Task: estimate the r²SCAN+D3(BJ) result for cubic AuIn2 in #225.
Answer: mean atomic volume 23.3 A^3/atom
In experiments on it, the volume is 22.91 Å³/atom (diffraction).

Task: estimate the rev-vdW-DF2 result for orthorhombic bromine trifluoride (BrF3) in #36 (+1% uniaxial strain along [001]).
Answer: mean atomic volume 15.7 A^3/atom
When unstrained BrF3 (Cmc21) is measured, the volume is 16.07 Å³/atom (diffraction).

Q: What does EAM (force field) give for monoclinic TaMo5 in #10?
A: The mean atomic volume is 15.9 A^3/atom.

Task: estimate the DFT (PBE) result for monoclinic Cu2Al2SbPCl2 in #5 (+1.6% biaxial strain in the (100) plane).
Answer: mean atomic volume 26.3 A^3/atom

Q: What does DFT-LDA give for rhombohedral GaAlPAs in #160?
A: The mean atomic volume is 21.1 A^3/atom.

Q: What does PET-MAD-S 1.6 (machine-learned potential) give for cubic CuZnAs in #216?
A: The mean atomic volume is 16.5 A^3/atom.

Task: estimate the DFT (PBEsol) result for MoB2 in P63/mmc.
Answer: mean atomic volume 9.4 A^3/atom
In experiments on MoB2 (P6/mmm), the volume is 8.36 Å³/atom (diffraction).

Q: What does PBEsol+D3 give for trigonal GaAl2PAs2 in #156?
A: The mean atomic volume is 21.8 A^3/atom.

Q: What does rigid-ion Morse (force field) give for monoclinic MgZn7O8 in #6 (-1.6% biaxial strain in the (010) plane)?
A: The mean atomic volume is 11.5 A^3/atom.

Task: estimate the optB86b-vdW result for A7 antimony.
Answer: mean atomic volume 31.0 A^3/atom
Experimentally, Sb (R-3m) has a volume of 30.21 Å³/atom (299 K, diffraction).

Task: estimate the r2SCAN meta-GGA result for AuMnSi in F-43m.
Answer: mean atomic volume 17.9 A^3/atom

Q: What does DFT (PBEsol) give for rhombohedral TiSiC2 in #160 (+0.8% uniaxial strain along [0001])?
A: The mean atomic volume is 11.6 A^3/atom.

Task: estimate the PBE+D3(BJ) result for monoclinic Y2Bi2Se3Te3 in #8.
Answer: mean atomic volume 30.4 A^3/atom

Q: What does DFT (PBEsol) give for tetragonal YPt2AlP in #129?
A: The mean atomic volume is 17.5 A^3/atom.

Task: estimate the PET-MAD-S 1.6 (machine-learned potential) result for rhombohedral perovskite rubidium germanium iodide (-1.5% biaxial strain in the (10-10) plane).
Answer: mean atomic volume 43.1 A^3/atom
Measurements on unstrained RbGeI3 (Pm-3m) find a volume of 43.07 Å³/atom (diffraction).

Task: estimate the PET-OMAD-S+D3(BJ) (machine-learned potential) result for trigonal YSc2N3 in #164 (-0.8% uniaxial strain along [1-100]).
Answer: mean atomic volume 11.8 A^3/atom

Task: estimate the DFT (PBE) result for Ni2P in P-62m.
Answer: mean atomic volume 11.2 A^3/atom
Experimentally, Ni2P (P-62m) has a volume of 11.17 Å³/atom (diffraction).

Q: What does GFN1-xTB (tight binding) give for orthorhombic AlB7N8 in #25 (at 2 GPa)?
A: The mean atomic volume is 9.3 A^3/atom.

Q: What does PBE+U give for monoclinic Fe2CrMoO8 in #12?
A: The mean atomic volume is 13.7 A^3/atom.

Task: estimate the PBE+D3 result for cubic Laves phase MgCu2 (at 15 GPa).
Answer: mean atomic volume 12.3 A^3/atom
In experiments on MgCu2 (Fd-3m) at ambient pressure, the volume is 14.42 Å³/atom (diffraction).

Task: estimate the PET-OMat-S+D3(BJ) (machine-learned potential) result for orthorhombic Y3TaO7 in #63 (at 16 GPa).
Answer: mean atomic volume 12.1 A^3/atom
In the lab, Y3TaO7 (C2221) at ambient pressure shows a volume of 13.17 Å³/atom (diffraction).

Task: estimate the DFT (PBE) result for Hg5STe4 in I4/mmm.
Answer: mean atomic volume 27.9 A^3/atom

Q: What does DFT (PBE) give for tetragonal zirconium silicate (ZrSiO4) in #115?
A: The mean atomic volume is 10.5 A^3/atom.
In the lab, ZrSiO4 (I41/amd) shows a volume of 10.91 Å³/atom (diffraction).

Q: What does PET-OMAD-S (machine-learned potential) give for AgAuCuSn in P3m1 (-3% biaxial strain in the (0001) plane)?
A: The mean atomic volume is 18.5 A^3/atom.